According to MN12-SX, ZrPtS3Se (No. 6) has a calculated lowest direct band-gap energy E_dir of 1.771 eV. At the DFT (r2SCAN) level, MgHg2ZnTe4 (No. 25) shows a calculated lowest direct band-gap energy E_dir of 0.731 eV. At the hybrid DFT (HSE06) level, In4BNP4 (R3m) (-3.6% uniaxial strain along [0001], other dimensions held) shows a calculated lowest direct band-gap energy E_dir of 0.409 eV. In experiments on unstrained NaCl (rock-salt, Fm-3m), the band gap is 8.5 eV (approximate). According to DFT-PBEsol, common salt (+0.75% biaxial strain in the (110) plane) has a calculated lowest direct band-gap energy E_dir of 4.931 eV. At the DFT (LDA) level, C6H2F4O2 (No. 14) (at 1 GPa) shows a calculated lowest direct band-gap energy E_dir of 2.717 eV. At the hybrid DFT (HSE06) level, Rb6O2ClBr (No. 65) (on the lattice of K6O2ClBr) shows a calculated lowest direct band-gap energy E_dir of 1.939 eV. At the hybrid DFT (HSE06) level, In2Ga2Se3S (No. 42) shows a calculated lowest direct band-gap energy E_dir of 0.364 eV. According to RS-DDH, Al5Sb3Se3 (No. 25) (+2.4% uniaxial strain along [010], other dimensions held) has a calculated lowest direct band-gap energy E_dir of 1.486 eV. In the lab, LaCuOS (P4/nmm) shows a band gap of 3.14 eV (tetragonal, direct). At the DD-r2SCANH level, LaCuOS (P4/nmm) shows a calculated lowest direct band-gap energy E_dir of 3.110 eV. According to HISS, Hf2ZrNi4As4 (No. 121) (on the lattice of Hf2ZrNi4Sb4) has a calculated lowest direct band-gap energy E_dir of 1.244 eV and a harmonic mean of the directional hole effective masses of 0.262 m₀. According to B1WC, BaSr2ZnTe4 (No. 10) has a calculated lowest direct band-gap energy E_dir of 1.252 eV. At the hybrid DFT (HSE06) level, Ag2MgSiO4 (No. 82) (at 8 GPa) shows a calculated lowest direct band-gap energy E_dir of 2.843 eV. At the r2SCAN+SOC level, Zr2TiS2Se4 (No. 156) (remark: doubtful: the gap is so narrow that the bands may be crossed or inverted) shows a calculated lowest direct band-gap energy E_dir of 0.244 eV. At the hybrid DFT (HSE06) level, BaCa3O4 (No. 65) (at 1.5 GPa) shows a calculated lowest direct band-gap energy E_dir of 4.357 eV. At the hybrid DFT (HSE06) level, In3Ga5Sb5As3 (Pmm2) (+1% biaxial strain in the (100) plane) shows a calculated lowest direct band-gap energy E_dir of 0.153 eV. According to B1WC, Sr2In2S5 (No. 46) has a calculated lowest direct band-gap energy E_dir of 1.448 eV. At the hybrid DFT (HSE06) level, SrNa2S2 (P-3m1) shows a calculated lowest direct band-gap energy E_dir of 3.909 eV. At the hybrid DFT (HSE06) level, Cs2BaZn2Te4 (No. 12) shows a calculated lowest direct band-gap energy E_dir of 2.156 eV. At the HSE06+D3(BJ) level, CAl4F6O (No. 160) shows a calculated lowest direct band-gap energy E_dir of 3.615 eV. Experimentally, Si0.2Ge0.8 (hexagonal (lonsdaleite, 2H) random alloy, P63/mmc) has a band gap of 0.57 eV (nanostructure, 4 K, photoluminescence). According to hybrid DFT (HSE06), SiGe4 (No. 166) has a calculated lowest direct band-gap energy E_dir of 0.956 eV. At the hybrid DFT (HSE06) level, In4AsPSb2 (No. 82) (+2.25% shear strain between [001] and [110]) shows a calculated lowest direct band-gap energy E_dir of 0.434 eV, a strain energy per atom of 1.842 meV/atom and a shear stress τ of 0.841 GPa. When GeSe2 (P21/c) at ambient pressure is measured, the band gap is 2.5 eV (crystalline). According to r2SCANh, GeSe2 (I-42d) (at 8 GPa) has a calculated lowest direct band-gap energy E_dir of 2.037 eV. According to DFT-PBEsol, KO2Cl (No. 63) has a calculated lowest direct band-gap energy E_dir of 2.896 eV. According to evGW0@r2SCAN, TiSeHBr (No. 160) has a calculated lowest direct band-gap energy E_dir of 2.539 eV.